## calcium silicon nitride in I-42d, tetragonal, Bi substitutional on Si, 1 out of 16
DFT (PBEsol) results
net spin magnetization integrated over the cell: 1 μ_B
largest atomic spin magnetic moment: 0.145 μ_B

## TiSnS3Se, nanosheet
DFT (PBEsol) results
remark: doubtful
IP: 5.93 eV

## Cr in Pm-3n, (001) surface, 6.2 Å film
HSE06 hybrid DFT results
computed band gap Eg: 0.00 eV
experiment: bulk Cr (Im-3m): band gap = 0 eV (a metal, no gap)

## Na2SnICl3 in Amm2, orthorhombic
DFT (PBEsol) results
hole eff. mass (directional harmonic avg.): 0.991 m_0
G_VRH: 8.08 GPa
VRH-averaged elastic modulus E: 20.93 GPa
frequency of the highest optical mode at Γ in the computed cell: 190.7 1/cm
enthalpy of mixing ΔH_mix from the Cmmm end members Na2SnI4 and Na2SnCl4: -4.580 meV/atom
Poisson's ratio (Voigt–Reuss–Hill average): 0.295